Simulation summary

At the DFT-PBEsol level, Y<sub>2</sub>ZrZn<sub>3</sub> (space group P-3m1) shows a cell volume per atom of 20 Å³/atom.

At the DFT-r2SCAN level, Hf5TaW2C8 (space group P2/m) shows a cell volume per atom of 12 Å³/atom.

At the DFT-PBEsol level, CrMnSb<sub>2</sub>O<sub>8</sub> (space group Cmmm) (remark: not the ground state) shows a cell volume per atom of 11 Å³/atom.

According to DFT-r2SCAN, MnFe<sub>4</sub>Ni<sub>5</sub> (space group P4/m) has a cell volume per atom of 11 Å³/atom.

At the r2SCAN+rVV10 level, B20 PtAl (space group P213) shows a cell volume per atom of 14 Å³/atom.

According to DFT-r2SCAN, YAg2Al2 (space group Fmmm) has a cell volume per atom of 20 Å³/atom.

At the DFT-HSE06 level, LiSiGeAs<sub>3</sub> (space group Cc) shows a cell volume per atom of 22 Å³/atom.

According to DFT-r2SCAN, NiAsO<sub>4</sub> (space group I4<sub>1</sub>md) has a cell volume per atom of 9 Å³/atom.

According to EAM (force field), TiCoNiCu (space group P4mm) has a cell volume per atom of 13 Å³/atom.

According to DFT-PBEsol, PdCu<sub>2</sub>Au<sub>4</sub> (space group P4/mmm) has a cell volume per atom of 16 Å³/atom.

At the DFT-HSE06 level, CdGaSbTe (space group R3m) shows a cell volume per atom of 32 Å³/atom.

At the PET-MAD-S 1.6 (machine-learned potential) level, PdAuAg (space group C2) shows a cell volume per atom of 17 Å³/atom.

At the SevenNet-l3i5 (machine-learned potential) level, gallium antimonate (space group Pnc2) shows a cell volume per atom of 11 Å³/atom.

According to MACE-MPA-0 (machine-learned potential), RhNi<sub>2</sub>Al<sub>3</sub> (space group P4/mmm) has a cell volume per atom of 13 Å³/atom.

According to TM, KRbCoF<sub>6</sub> (space group F-43m) (remark: doubtful) has a cell volume per atom of 15 Å³/atom.

At the r2SCAN+SOC level, Heusler ScPd2Sn (space group Fm-3m) shows a cell volume per atom of 17 Å³/atom. In experiments on ScPd2Sn (Fm-3m), the volume is 17.19 Å³/atom (diffraction).